formula & space group & case & lab value & method & result \\
\hline
Mn-Fe-Ni compound Mn$_{3}$FeNi$_{2}$ & P4/mmm & -1.5% (110) biaxial strain & - & DFT (PBEsol) & magnetic moment 1.93 μB per atom \\
wurtz-stannite CdAg$_{2}$SiS$_{4}$ & - & - & - & r²SCAN+D4 & lowest optical phonon at the zone centre (negative if imaginary) 30.50 cm⁻¹; mean electronic relative permittivity 5.800; long-wavelength refractive index (mean over directions) 2.408 \\
gallium monosulfide (GaS) & R$\bar{3}$m & - & GaS (3-layer polytype, R-3m): band gap 2.55 eV (film, room-temperature photoluminescence) & TASK & theoretical band gap 2.65 eV \\
LaZnSi & I41md & - & - & DFT (r2SCAN) & density of states within about 0.2 eV of the Fermi level 0.659 states/eV per atom; Drude plasma energy (mean over directions) 3.105 eV; Drude plasma energy (in the basal plane) 3.193 eV; Drude plasma energy (along c) 2.921 eV; resistivity times mean free path, ρλ (mean over directions) 18.74 10⁻¹⁶ Ω m²; resistivity times mean free path, ρλ (in the basal plane) 17.58 10⁻¹⁶ Ω m² \\